Computed values

We ran r²SCAN on Sr3AuPO2 (Pbcm, no. 57) and found that its density is 5.51 g/cm³, its energy above competing phases is 83 meV/atom and its cohesive energy is 4.62 eV/atom.

We ran PBEsol+DMFT at 600 K with a fixed double counting, paramagnetic on kagome FeSn (P6/mmm) (double counting: fixed, bands: pbesol, kelvin: 600) and found that its paramagnet's gap by DMFT is 0.0 eV, its mass enhancement by DMFT is 4.00, its electronic heat capacity coefficient γ by DMFT, per formula unit is 77.3 mJ/(mol K²), its paramagnet's largest lasting local moment along one axis by DMFT is 1.60 μB and its largest instantaneous local moment along one axis by DMFT is 2.21 μB. In experiments on FeSn (P6/mmm), the band gap is 0 eV (metallic, no gap).